beryllium molybdate (P3_121) was studied in DFT (r2SCAN), where its magnetic moment equals 0.00 Bohr magnetons per atom.
Within our DFT code (PBEsol), TiN: the TiN(001) surface with 1 N, 1 O and 2 H added, structure a68e9b is found to have a ΔE vs. initial structure of 2.04 eV.
Tm2SiO5 (P21/c) was studied in DFT (r2SCAN), where its enthalpy of formation equals -3.71 eV/atom.
KCaSb (P4/nmm) was studied in r²SCAN+rVV10, where its mass per unit volume equals 2.90 g cm⁻³, its decomposition energy (negative if stable) equals 12 meV atom⁻¹ and its cohesive energy equals 2.95 eV/atom.
lead tin iodide (PbSnI4) (C2/m) was studied in r²SCAN+rVV10, where its enthalpy of formation equals -0.63 eV/atom.
the system GeFBrI(CH3) was studied in VASP (PBE-MBD), where its lattice energy equals 58.0 kJ mol⁻¹.
the Gd-Co-Ni compound Gd3CoNi (C2/m) was studied in DFT (r2SCAN), where its magnetic moment equals 4.47 Bohr magnetons per atom. In experiments on it, the net moment is 4.42 μB/atom (in a field of 70 kOe, at 5 K, by magnetisation measurements, on a polycrystal).
Within r²SCAN+rVV10, half-Heusler ZrPtSn is found to have a volume per atom of 21.4 Å3/atom.
Within DFT (r2SCAN), calcium cerium bismuth oxide (CaCeBi2O6) (Pm) is found to have a decomposition energy (negative if stable) of 69 meV atom⁻¹.
Si: the Si(001) surface with 6 F added, structure df2d05 was studied in our DFT code (PBEsol), where its ΔE vs. initial structure equals -2.59 eV.
Within our DFT code (r²SCAN), aluminum-doped 4H-SiC with a doping concentration of 10^17.7 cm⁻³, grown at 1870 °C and anion share 1 is found to have a log10 hole carrier concentration (cm-3) of 17.24, a decimal logarithm of the compensation charge density in cm⁻³ of 12.23 and a dopant chemical potential relative to saturation of -1.80 eV.
Within DFT (r2SCAN), YTiO2N (Cc) is found to have a volume per atom of 11.7 Å3/atom.
Within HSE06+D3, rubidium lithium bismuth antimonide (Rb4Li2BiSb) (Pmma) is found to have a volume per atom of 35.3 Å3/atom.
Within DFT (r2SCAN), pre-perovskite lead titanate is found to have a volume per atom of 14.7 Å3/atom. Measurements on it find a volume of 14.65 Å³/atom (293 K, diffraction).
The (11-20) surface of Sc-Zr-Cu-Sn compound ScZrCu4Sn2 (P-6m2) was studied in PET-MAD, on a structure that it relaxed and DFT didn't, where its adsorption energy of atomic carbon with the structure optimized and evaluated by a machine-learning potential equals 2.03 eV.
Within r²SCAN+rVV10, potassium hafnium nitride (KHf2N3) (P-3m1) is found to have a computed E_gap of 2.08 eV.
tungsten dichloride dioxide (Cc) was studied in r²SCAN+rVV10, where its enthalpy of formation equals -1.81 eV/atom. In the lab, WO2Cl2 (phase not stated) shows a formation enthalpy of -186.5 kcal/mol (298 K).
Within rev-vdW-DF2, lead palladium iodide (Pb7PdI16) (P-1) (spin-unpolarized) is found to have a computed min. direct gap of 0.84 eV.
Within r²SCAN-D4, Rh2(difluoroterephthalate)(fumarate)(dabco) at −1% strain is found to have a host–guest binding energy for CF4 of 25.5 kJ mol⁻¹, a volumetric mass density of 1.13 g cm⁻³, a LCD of 7.18 angstrom and a limiting pore aperture of 5.5 angstrom.
Within DFT (r2SCAN), lithium calcium magnesium fluoride (Li2CaMgF6) (Iba2) is found to have a mass per unit volume of 2.80 g cm⁻³, a decomposition energy (negative if stable) of 45 meV atom⁻¹ and a cohesive energy of 4.86 eV/atom.
Within DFT (r2SCAN), barium bismuth indium oxide (Ba2BiInO6) (C2/m) is found to have an enthalpy of formation of -2.14 eV/atom.
magnesium copper germanide (MgCuGe) (P4/nmm) was studied in DFT (r2SCAN), where its mass per unit volume equals 5.45 g cm⁻³, its decomposition energy (negative if stable) equals 7 meV atom⁻¹, its cohesive energy equals 3.35 eV/atom and its electronic density of states at the Fermi level N(EF) equals 0.28 per eV per atom.
Within r²SCAN+rVV10, Rh5VTe2S2 (P4mm) is found to have an enthalpy of formation of -0.34 eV/atom.
Within HSE06+D3, sodium lead mercury chloride (Na2PbHg3Cl12) (P2/m) is found to have a computed E_gap of 2.70 eV.
Within DFT (r2SCAN), MgBi2 (Cmce) (no spin) is found to have a volume per atom of 32.1 Å3/atom.
Within DFT (r2SCAN), TlZnP3O9 (P-6c2) is found to have an electronic dielectric permittivity εel (r2SCAN meta-GGA) of 2.84.
A H interstitial defect in dysprosium iron silicide (DyFe2Si2) (I4/mmm) was studied in DFT (r2SCAN) (remark: 4f moments left out), where its binding energy (BE) of one additional H atom equals -0.45 eV, its ΔV on adding one H atom equals 1.9 Å^3 and its ΔM_tot of the cell on adding one H atom equals -0.03 μ_B.
Ag on 3-plane ZnSe on GaP(110) was studied in our DFT code (r²SCAN), where its n-type Schottky barrier height equals 1.49 eV.
potassium rhodium bromide (K3RhBr6) (P2_1/c) was studied in DFT (r2SCAN), where its mass per unit volume equals 3.59 g cm⁻³, its decomposition energy (negative if stable) equals 27 meV atom⁻¹ and its cohesive energy equals 3.00 eV/atom.
CuAlSeS (I2_12_12_1) was studied in r²SCAN+rVV10, where its magnetic moment equals 0.00 Bohr magnetons per atom.
Cu4Zn2Sc2S7 (R3m) was studied in DFT (PBEsol), where its magnetic moment equals 0.00 Bohr magnetons per atom.
Al3GaAs4 on GaAs at +0% strain, cation first was studied in our DFT code (r²SCAN) (remark: positive if it keeps its carrier in the second material), where its offset between the valence band maxima equals 0.346 eV and its conduction band offset (CBO) equals 0.208 eV.